At the DFT (r2SCAN) level, Na2HgSnS4 (space group I-42m, tetragonal) shows a calculated bandgap of 1.59 eV.
According to hybrid DFT (HSE06), K3SbS4 (space group I-43m, cubic) has a calculated smallest direct band-gap energy Eg,dir of 3.50 eV.
According to r2SCAN+rVV10, chalcopyrite MgSiAs2 (space group I-42d) has a calculated density of 3.62 g/cm^3 and a cohesive energy (E_coh) of 3.60 eV atom⁻¹.
According to r2SCAN with spin-orbit coupling, TlBiSe2 (space group R-3m, rhombohedral) has a signed inversion gap at the r2SCAN level (positive if normal, negative if inverted) of -0.05 eV.
At the r2SCAN, on the structure from r2SCAN+rVV10 level, CdAsP (space group I212121, orthorhombic) shows a r2SCAN electronic dielectric constant ε∞ of 11.11.
According to DFT (r2SCAN), Y2RuIn (space group Fm-3m, cubic) has a ΔEf of -0.40 eV atom⁻¹.
At the r2SCAN+rVV10 level, BaHfS3 (space group I4/mcm, tetragonal) shows a calculated density of 5.63 g/cm^3, a decomposition energy (negative if stable) of -25 meV/atom and a cohesive energy (E_coh) of 5.79 eV atom⁻¹.
According to r2SCAN+rVV10, Rb2Te2 (space group Immm, orthorhombic) has a calculated density of 3.66 g/cm^3, a decomposition energy (negative if stable) of 66 meV/atom and a cohesive energy (E_coh) of 2.63 eV atom⁻¹.
According to r2SCAN+rVV10, CsHSO4 (space group P21/m, monoclinic) has an average volume per atom of 15.4 A^3/atom. In experiments on CsHSO4 (P21/c), the volume is 16.35 Å³/atom (diffraction).
At the DFT (r2SCAN) level, C15 ZrMo2 (space group Fd-3m) shows a ΔEf of -0.13 eV atom⁻¹. Experiment gives it a formation enthalpy of -17.4 kJ/mol, or -0.06011 eV/atom (powder, high-temperature direct synthesis calorimetry).
At the hybrid DFT (HSE06) level, chalcopyrite-type ZnSnP2 shows a calculated bandgap of 1.68 eV. As measured, it has a band gap of 1.66 eV (chalcopyrite, at Γ).
At the DFT (r2SCAN) level, BaMgF4 (space group Cmc21, orthorhombic) shows a calculated density of 4.54 g/cm^3, a decomposition energy (negative if stable) of 4 meV/atom and a cohesive energy (E_coh) of 5.23 eV atom⁻¹. When it is measured, the density is 4.539 g/cm³ (orthorhombic, 293 K, X-ray density).